Computed values

crystal	space group	case	functional	calculated minimum vertical gap between the valence and conduction bands [eV]	observed
Ba5In4Te4S7	Imm2	on the r2SCAN+rVV10 structure	PBE0	2.70	band gap = 2.13 eV (optical absorption edge)